Simulation summary

r2SCAN run on Pt2Te [Pnma] finished: volume per atom = 20 Å³/atom
r2SCAN run on InGa2AlO6 [Cm] finished: volume per atom = 11 Å³/atom
r2SCAN run on Y3Ni3Si [C2/m] finished: volume per atom = 19 Å³/atom
r2SCAN run on Sc3Zr2C2N2 [R-3m], spin-paired calculation finished: volume per atom = 14 Å³/atom
rev-vdW-DF2 run on Nb3SI3Br4 [P3m1] finished: volume per atom = 28 Å³/atom
r²SCANh run on Sc7In24GaS48 [R3] finished: volume per atom = 22 Å³/atom
r2SCAN run on Sr3Fe2O7 [I4/mmm] finished: volume per atom = 12 Å³/atom; vs measured: Sr3Fe2O7 (P4/mmm): volume 12.60 Å³/atom (diffraction)
r2SCAN run on Ca2AgSbO6 [P21/c] finished: volume per atom = 13 Å³/atom
r²SCAN+U+rVV10 run on trirutile Ta2VO6 finished: volume per atom = 12 Å³/atom; vs measured: volume 11.05 Å³/atom (diffraction)
HSE06 run on BaLu2O4 [Pnma] finished: volume per atom = 15 Å³/atom
r2SCAN run on Y2Ni3IrGe4 [P4mm] finished: volume per atom = 16 Å³/atom
r2SCAN run on CaMgSi [Pnma] finished: volume per atom = 23 Å³/atom; vs measured: volume 22.68 Å³/atom (100 K, diffraction)
r²SCAN+U run on Cr8O21 [P-1] finished: volume per atom = 14 Å³/atom
r2SCAN run on Sc2Rh3Zn [P-3m1] finished: volume per atom = 15 Å³/atom
r²SCANh run on ordered Hg0.75Zn0.25Se [I-42m] finished: volume per atom = 27 Å³/atom
B3LYP run on ScGa31O48 [R3] finished: volume per atom = 10 Å³/atom
r2SCAN run on hexagonal close-packed Zr, spin-paired calculation finished: volume per atom = 24 Å³/atom; vs measured: Zr (P63/mmc): volume 23.28 Å³/atom (diffraction)
r²SCAN+rVV10 run on Nb2NiSe5 [Cmcm] finished: volume per atom = 22 Å³/atom
r2SCAN run on Sr2Pd7ZnP3 [I-4m2] finished: volume per atom = 17 Å³/atom
r2SCAN run on Co2N [Pnnm], no spin finished: volume per atom = 9 Å³/atom; vs measured: Co2N (Pnnm): volume 9.52 Å³/atom (diffraction)
r2SCAN run on Ca4Zr3IrV8O32 [C2] finished: volume per atom = 12 Å³/atom
r2SCAN run on Ta3SiC [Cmcm] finished: volume per atom = 14 Å³/atom
r²SCAN+rVV10 run on PrCuGe2 [Cmcm] finished: volume per atom = 19 Å³/atom
r²SCAN+rVV10 run on BiAuO3 [Pnma] finished: volume per atom = 14 Å³/atom